DFT results

[DFT (r2SCAN)] B2 AlNi (Pm3̄m), Sc substitutional on Ni (Sc_Ni), on 1 of 16 sublattice sites: lattice constant a = 2.901 Å, mean distance from the doped site to its 8 nearest neighbours = 2.675 Å, change in volume per atom = 3.930 %
[DFT (r2SCAN)] γ-GeSe₄Sr₂: lattice constant a = 10.36 Å, lattice constant b = 10.67 Å, lattice constant c = 7.466 Å, density = 4.536 g/cm³, mean distance to the nearest neighbour = 2.558 Å, mean distance from Sr to its 8 nearest neighbours = 3.306 Å [experimental value: a = 10.284, b = 10.543, c = 7.411 Å (diffraction, on the paper's own axes), density = 4.66 g/cm³ (orthorhombic, calculated from lattice parameters)]
[DFT (r2SCAN)] Zn6STe5 (Pm), Cu substituting for Zn (site 5 of 6), 1 in 12: lattice constant a = 7.283 Å, lattice constant b = 4.214 Å, lattice constant c = 10.40 Å, mean distance from the doped site to its 4 nearest neighbours = 2.549 Å, change in volume per atom = -1.287 %
[DFT (r2SCAN)] intermetallic Mg₅MnPt₆ (Immm): lattice constant a = 4.189 Å, lattice constant b = 7.009 Å, lattice constant c = 12.56 Å
[DFT (r2SCAN)] calcium gold silicide (Ca₄Au₅Si₃) (Cm), Sn substitutional on Si (Sn_Si) (site 3 of 3), on 1 of 9 sublattice sites: lattice constant a = 10.59 Å, lattice constant b = 4.481 Å, lattice constant c = 10.63 Å, mean distance from the doped site to its 4 nearest neighbours = 2.778 Å, change in volume per atom = 1.695 %
[DFT (r2SCAN)] Cu2GeSe3 (P31m), Si substituting for Ge, 1 in 6: lattice constant a = 6.832 Å, lattice constant c = 6.465 Å, mean distance from the doped site to its 4 nearest neighbours = 2.322 Å, change in volume per atom = -0.113 %
[DFT (r2SCAN)] intermetallic La₈AgCu₂ (C2/m): lattice constant a = 18.88 Å, lattice constant b = 5.278 Å, lattice constant c = 7.132 Å, density = 6.621 g/cm³, mean distance to the nearest neighbour = 2.968 Å, β of the conventional cell = 108.2 °
[DFT (r2SCAN)] CdZn4O5 (I-4m2), Cu substituting for Cd, 1 in 5: lattice constant a = 3.253 Å, lattice constant c = 23.45 Å, mean distance from the doped site to its 4 nearest neighbours = 1.986 Å, change in volume per atom = -1.432 %
[DFT (PBEsol)] intermetallic CoCu₂ (I4/mmm), Fe substitutional on Cu (Fe_Cu), x_Fe = 25%: lattice constant a = 2.518 Å, lattice constant c = 10.44 Å, mean distance from the doped site to its 12 nearest neighbours = 2.495 Å, change in volume per atom = -0.087 %
[DFT (r2SCAN)] AsNb₈P₇ (Amm2), Pb substitutional on P (Pb_P) (site 4 of 5), on 1 of 14 sublattice sites: lattice constant a = 3.400 Å, lattice constant b = 6.748 Å, lattice constant c = 23.10 Å, mean distance from the doped site to its 6 nearest neighbours = 2.715 Å, change in volume per atom = 2.464 %
[DFT (r2SCAN)] AlB2-type B₂Cr, Sb substitutional on Cr (Sb_Cr), on 1 of 8 sublattice sites: lattice constant a = 3.002 Å, lattice constant c = 3.255 Å, mean distance from the doped site to its 12 nearest neighbours = 2.485 Å, change in volume per atom = 8.188 %
[DFT (r2SCAN)] Mg2RuSn (P63/mmc): lattice constant a = 4.544 Å, lattice constant c = 8.631 Å
[DFT (r2SCAN)] intermetallic Au₂Pd₃Sn₂ (C2/m): lattice constant a = 8.978 Å, lattice constant b = 4.114 Å, lattice constant c = 6.728 Å
[DFT (r2SCAN)] intermetallic Nb₂Cr₃Fe (R3̄m): lattice constant a = 4.806 Å, lattice constant c = 12.36 Å
[DFT (r2SCAN)] titanium nickel tin sulfide (TiNiSnS₃), Bi substitutional on Sn (Bi_Sn) in a sheet, on 1 of 6 sublattice sites: lattice constant a = 3.524 Å, lattice constant b = 9.597 Å, height between the outermost atoms = 6.434 Å, mean distance from the doped site to its 3 nearest neighbours = 2.918 Å, change in area per atom = 0.377 %
[DFT (r2SCAN)] SrGaBi (Pnma): lattice constant a = 8.496 Å, lattice constant b = 4.897 Å, lattice constant c = 9.333 Å
[DFT (r2SCAN)] intermetallic Ba₂CuZn (P6₃/mmc): lattice constant a = 4.538 Å, lattice constant c = 16.91 Å, density = 4.443 g/cm³, mean distance to the nearest neighbour = 2.994 Å, shortest distance between two atoms = 2.620 Å
[DFT (r2SCAN)] scandium indium nitride (ScInN₂) (Pmma), C substitutional on N (C_N) (next to 5 In and 1 Sc), on 1 of 16 sublattice sites: lattice constant a = 6.469 Å, lattice constant b = 3.245 Å, lattice constant c = 9.220 Å, mean distance from the doped site to its 6 nearest neighbours = 2.310 Å, change in volume per atom = 0.734 %
[DFT (r2SCAN)] LaAuCuGa2 (Cmme): lattice constant a = 6.166 Å, lattice constant b = 6.215 Å, lattice constant c = 10.16 Å
[DFT (r2SCAN)] Ag₂CdS₄Si (Pmn2₁), O substitutional on S (O_S) (site 1 of 3), on 1 of 16 sublattice sites: lattice constant a = 7.604 Å, lattice constant b = 6.978 Å, lattice constant c = 6.541 Å, mean distance from the doped site to its nearest neighbour = 1.623 Å, change in volume per atom = -2.504 %
[DFT (r2SCAN)] LaRuSn (C2/m): lattice constant a = 11.87 Å, lattice constant b = 4.867 Å, lattice constant c = 5.178 Å, density = 8.220 g/cm³, mean distance to the nearest neighbour = 2.639 Å, β of the conventional cell = 104.2 °
[r²SCAN+D3(BJ)] HfS₂Se₄Sn₂ (P3m1), P substitutional on S (P_S) (next to 3 Hf), on 1 of 8 sublattice sites: lattice constant a = 3.754 Å, lattice constant c = 18.27 Å, mean distance from the doped site to its 3 nearest neighbours = 2.555 Å, change in volume per atom = -0.809 %
[DFT (r2SCAN)] intermetallic Ni₂In₃ (P3̄m1), vanadium substitutional on Ni, on 1 of 12 sublattice sites: lattice constant a = 4.409 Å, lattice constant c = 5.329 Å, mean distance from the doped site to its 11 nearest neighbours = 2.805 Å, change in volume per atom = 1.956 %
[DFT (r2SCAN)] intermetallic MgScPd₄Sn₂ (R3̄m): lattice constant a = 4.592 Å, lattice constant c = 22.51 Å, density = 8.875 g/cm³, mean distance to the nearest neighbour = 2.801 Å, shortest distance between two atoms = 2.794 Å